When Sr5In4Al in P4/mmm is calculated with GGA-PBEsol, the bulk modulus is 33 GPa. We ran r²SCAN on B2 NiGa in Pm-3m and found that its bulk modulus is 176 GPa. When CoCu in P-6m2 is calculated with SevenNet-l3i5 (machine-learned potential), the bulk modulus is 199 GPa. When FeCoNi in P3m1 is calculated with MEAM (force field), the bulk modulus is 200 GPa. Experimentally, FeCoNi (alloy, Fm-3m) has a bulk modulus of 177 GPa (from single-crystal sound velocities). When Sc2GaN3 in P-3m1 is calculated with MACE-MPA-0 (machine-learned potential), the bulk modulus is 203 GPa. We ran WC on bcc Ta and found that its bulk modulus is 208 GPa. Experiment gives Ta (Im-3m) a bulk modulus of 196 GPa (single crystal, 298 K, ultrasonic pulse superposition). We ran GGA-PBEsol on PbWSe4 in I4_1/a and found that its bulk modulus is 36 GPa. We ran PET-OMat-S (machine-learned potential) on Cd4HgS5 in R3m and found that its bulk modulus is 53 GPa. When HfAl in P4/mmm is calculated with PET-OMat-S (machine-learned potential), the bulk modulus is 105 GPa. We ran PET-OMat-S (machine-learned potential) on RuCoPtAl3 in P4mm and found that its bulk modulus is 182 GPa. We ran PW91 on InScSe3 in P6_3/mmc and found that its bulk modulus is 55 GPa. When cubic perovskite CsCaF3 is calculated with PET-OMat-S (machine-learned potential), the bulk modulus is 47 GPa. In the lab, it shows a bulk modulus of 50.9 GPa (from measured elastic constants). We ran MACE-MPA-0 (machine-learned potential) on MnCo3PbGa3 in R3 (remark: doubtful: it relaxed to a cell whose proportions differ from the given one's by over 8%) and found that its bulk modulus is 106 GPa. We ran SevenNet-l3i5 (machine-learned potential) on RbBiF4 in R-3m and found that its bulk modulus is 42 GPa. When TiGeO4 in Cmmm is calculated with GGA-PBE, the bulk modulus is 204 GPa. When Al4P3As in I-42m is calculated with GFN1-xTB (tight binding), the bulk modulus is 69 GPa.